[DFT-PBE] CsGa₃ [#119]: volume = 27.5 Å³/atom; vs measured: volume 26.96 Å³/atom (diffraction)
[DFT-PBE] magnesium metavanadate (MgV₂O₆) [#38]: volume = 15.4 Å³/atom; vs measured: MgV2O6 (C2/m): volume 11.28 Å³/atom (diffraction)
[PET-OMat-S (machine-learned potential)] CrMnAlSb [#4]: volume = 15.7 Å³/atom
[DFT-PBE] Ta₃NbO₁₀ [#6]: volume = 17.9 Å³/atom